DFT results

[PET-OMat-S (machine-learned potential)] orthorhombic Al4Au2La2PdPt (space group Amm2): volume = 21 Å³ per atom
[SevenNet-0+D3(BJ) (machine-learned potential)] cubic AlCa2O6Ta (space group Fm-3m): bulk modulus = 184 GPa
[DFT (PBEsol)] rhombohedral IPSr2 (space group R-3m), in the unit cell of Sr2AsI: elastic constant C13 = 14.84 GPa, elastic constant C33 = 40.93 GPa, elastic constant C44 = 16.23 GPa, Poisson's ratio (Hill average) = 0.227, longitudinal speed of sound in a polycrystal = 3.551 km/s, transverse speed of sound in a polycrystal = 2.110 km/s
[DFT (r2SCAN)] monoclinic AgCo3Cu4 (space group Cm), +3.38% [100]/[010] shear strain: density of states within about 0.2 eV of the Fermi level = 0.497 states/eV per atom, spin polarisation near the Fermi level = -43.71 %, largest spin moment on one atom = 1.954 μB, energy relative to the unstrained cell = 1.042 meV/atom, shear stress = 0.847 GPa
[OFR2] tetragonal B2Co2LaO3Y2 (space group I4/mmm): density of states within about 0.2 eV of the Fermi level = 0.343 states/eV per atom
[B1WC] orthorhombic Be2STe3Zn2 (space group Pmm2): calculated smallest direct gap = 2.372 eV, median energy of the optical transitions = 5.937 eV
[HLE17] cubic H6MnRb3 (space group Fm-3m): density of states within about 0.2 eV of the Fermi level = 0.274 states/eV per atom, spin polarisation near the Fermi level = 100 %, largest spin moment on one atom = 3.759 μB
[DFT (r2SCAN)] hexagonal Se2SnTa (space group P63/mmc): bulk modulus = 68 GPa
[DFT (r2SCAN)] tetragonal HgS (space group I-4m2): volume = 26 Å³ per atom; vs experimental value: HgS (F-43m): volume = 25.05 Å³/atom (diffraction)
[HISS] monoclinic NbO4Y: electron effective mass = 1.27 electron masses
[DFT (PBEsol)] monoclinic Li3MgRu4Zn4 (space group Cm): formation energy = 0.1 eV per atom
[r2SCAN+D3(BJ)] C28H14O6 (space group P21/c), at 4 GPa: electron effective mass = 1.81 electron masses
[DFT (PBEsol)] hexagonal Al3BRu6Y2 (space group P-6m2): volume = 16 Å³ per atom
[PET-OMAD-S (machine-learned potential)] In4BP5 (space group R3m): shear modulus (Hill average) = 27.26 GPa, Young's modulus (Hill average) = 72.47 GPa, elastic constant C11 = 97.57 GPa, elastic constant C12 = 56.29 GPa, elastic constant C13 = 45.81 GPa, elastic constant C33 = 153.7 GPa
[PET-OMat-S (machine-learned potential)] monoclinic Mn3Pt5 (space group P2/m): shear modulus (Hill average) = 63.83 GPa, Young's modulus (Hill average) = 170.4 GPa, Poisson's ratio (Hill average) = 0.335, longitudinal speed of sound in a polycrystal = 4.054 km/s, transverse speed of sound in a polycrystal = 2.019 km/s, elastic Debye temperature = 272.8 K
[DFT (r2SCAN)] hexagonal Hf7P3 (space group P63mc): density of states within about 0.4 eV of the Fermi level = 0.741 states/eV per atom